Simulation summary

Within HSE03, Ca2FeNbO6 (space group P4/mmm, no. 123) is found to have a maximum local spin moment of 4.246 Bohr magnetons.
Within PBE+U, Li4CrNi3O8 (space group R-3m, no. 166) is found to have a maximum local spin moment of 2.200 Bohr magnetons.
CoSO4F (space group C2/c) was studied in r²SCAN, where its maximum local spin moment equals 3.110 Bohr magnetons.
Within SCAN, α-quartz-type FePO4 (space group P3_121, no. 152) (remark: not the ground state) is found to have a maximum local spin moment of 4.108 Bohr magnetons. When FePO4 (Pnma) is measured, the ordered moment is 4.15 μB (for Fe, at 2 K, by neutron diffraction, on a powder).
Within r²SCAN, RbKCuBr4 (space group I-4m2, no. 119) is found to have a maximum local spin moment of 0.491 Bohr magnetons.
Within PBE+U, Sr2LaCo3O7 (space group P2, no. 3) is found to have a maximum local spin moment of 2.540 Bohr magnetons.
Within SCAN, Li3Fe3PdO8 (space group R-3m, no. 166) is found to have a maximum local spin moment of 4.127 Bohr magnetons.
Within r²SCAN, CaCr3Ni4O12 (space group Im-3, no. 204) is found to have a maximum local spin moment of 2.850 Bohr magnetons.